First-principles data

Compound & Symmetry & System & Theory & Result & measured \\
\hline
C & Fd-3m & - & PBE0@PBE & calculated largest eigenvalue gap in the neighborhood of the Fermi level 5.990 eV; calculated occupied-unoccupied gap 5.990 eV & band gap = 5.48 eV (diamond, 298 K) \\
ordered Ge0.25Si0.75 & #156 & - & LDA & calculated largest eigenvalue gap in the neighborhood of the Fermi level 0.296 eV; calculated occupied-unoccupied gap 0.296 eV & - \\
rock-salt AgCl & Fm-3m & Cs substituting for Ag, 1 in 16 & HSE06@PBE & calculated largest eigenvalue gap in the neighborhood of the Fermi level 2.316 eV; calculated occupied-unoccupied gap 2.316 eV & undoped AgCl (Fm-3m): band gap = 3.0 eV \\
ScPb2TaO6 & #38 & neutral O vacancy (V_{O}) (next to 2 Sc), 30-atom cell & SCAN & calculated largest eigenvalue gap in the neighborhood of the Fermi level 1.717 eV; calculated occupied-unoccupied gap 1.167 eV & - \\
ordered Ge0.5Si0.5O2 & #20 & neutral O vacancy (V_{O}) (site 1 of 2), 24-atom cell & PBE & calculated largest eigenvalue gap in the neighborhood of the Fermi level 4.305 eV; calculated occupied-unoccupied gap 4.305 eV & - \\
ordered Ge1.5Si1.5N4 & #174 & - & PBE & calculated largest eigenvalue gap in the neighborhood of the Fermi level 3.266 eV; calculated occupied-unoccupied gap 3.266 eV & - \\
w-boron nitride & #186 & neutral N self-interstitial (N_{i}), 36-atom cell & HSE06 & calculated largest eigenvalue gap in the neighborhood of the Fermi level 2.997 eV; calculated occupied-unoccupied gap 1.258 eV; net μ_spin per cell 1 μ_B; maximum local spin moment 0.527 μ_B & undoped BN (hexagonal, P63/mmc): band gap = 5.9 eV \\
LiCNS & #186 & Pb incorporated on the Li sublattice (Pb_{Li}), 1 in 8 & PBEsol & calculated largest eigenvalue gap in the neighborhood of the Fermi level 2.469 eV; calculated occupied-unoccupied gap 0.000 eV & - \\
LiBaGaF6 & P312 & - & HSE06@PBE & calculated largest eigenvalue gap in the neighborhood of the Fermi level 8.310 eV; calculated occupied-unoccupied gap 8.310 eV & - \\
ordered Mg0.5Zn0.5O & #166 & neutral Mg vacancy (V_{Mg}), 32-atom cell & r²SCAN+D3(BJ) & calculated largest eigenvalue gap in the neighborhood of the Fermi level 2.551 eV; calculated occupied-unoccupied gap 0.000 eV & Mg0.5Zn0.5O (alloy, P63mc): band gap = 4.5 eV (film) \\
ordered Sn0.5Si0.5O2 & #65 & neutral O vacancy (V_{O}) (3-fold site), 24-atom cell & PBE+D3(BJ) & calculated largest eigenvalue gap in the neighborhood of the Fermi level 2.079 eV; calculated occupied-unoccupied gap 2.079 eV & - \\
In3GaAl2As6 & #156 & - & r²SCANh & calculated largest eigenvalue gap in the neighborhood of the Fermi level 0.965 eV; calculated occupied-unoccupied gap 0.965 eV & - \\